Simulation summary

crystal & symmetry & system & theory & result & measured \\
\hline
pseudobrookite magnesium dititanate & - & - & r2SCANh & calculated direct gap Eg^dir 4.24 eV & band gap = 3.4 eV (pseudobrookite) \\
Ti2GeC MAX phase & - & - & r2SCAN meta-GGA & unit-cell parameter a 3.086 Å; cell parameter along the c axis 12.895 Å & a = 3.07, c = 12.93 Å (MAX phase) \\
rocksalt calcium sulfide & Fm-3m, No. 225 & - & DFT-LDA & TO(Γ) frequency 242 cm⁻¹ & zone-centre TO phonon = 229 cm⁻¹ \\
B2 thallium(I) bromide & - & - & DFT-LDA & TO(Γ) frequency 47.1 cm⁻¹ & zone-centre TO phonon = 5.6 meV (CsCl type, 4 K) \\
L12 ScPt3 & - & - & DFT-LDA & unit-cell parameter a 3.922 Å & a = 3.954 Å (diffraction) \\
tetragonal selenium dioxide (SeO2) & P42/mbc, No. 135 & - & MS2 & ΔEf -0.71 eV/atom & formation enthalpy = -225.4 kJ/mol (298 K) \\
B1 lithium chloride & - & - & optB88-vdW & aggregate shear modulus 23.6 GPa; isotropic modulus of elasticity E 57.9 GPa; Poisson coefficient ν in the isotropic approximation 0.226; C11 61.5 GPa; C12 22.1 GPa; C13 22.1 GPa & shear modulus = 19.26 GPa (rock salt, 295 K, Hill average of single-crystal constants, ultrasonic pulse), Young's modulus = 47.97 GPa (NaCl structure, polycrystal, 298 K, Voigt-Reuss-Hill average of single-crystal constants, from single-crystal elastic constants), Poisson's ratio = 0.248 (NaCl structure, polycrystal, 298 K, Voigt-Reuss-Hill average of single-crystal constants, from single-crystal elastic constants), C11 = 49.43 GPa (NaCl structure, single crystal, 298 K, adiabatic, ultrasonic), C12 = 23.1 GPa (single crystal, 295 K) \\
β-NaFeO2-type LGSe & - & - & HSEsol & ΔEf -1.04 eV/atom & - \\
cubic gallium arsenide & - & - & r2SCAN+D4 & bulk modulus B 75 GPa & bulk modulus = 75 GPa (cubic) \\
rocksalt lanthanum phosphide & - & geometry from r2SCAN plus rVV10 nonlocal correlation & HSE06 hybrid DFT & calculated direct gap Eg^dir 0.49 eV & - \\
scheelite-type NaIO4 & I41/a & - & r2SCAN meta-GGA & mean atomic volume 13.9 Å³/atom & volume = 14.18 Å³/atom (diffraction) \\
Laves phase CsBi2 & Fd-3m & - & optB86b-vdW & ΔEf -0.42 eV/atom & - \\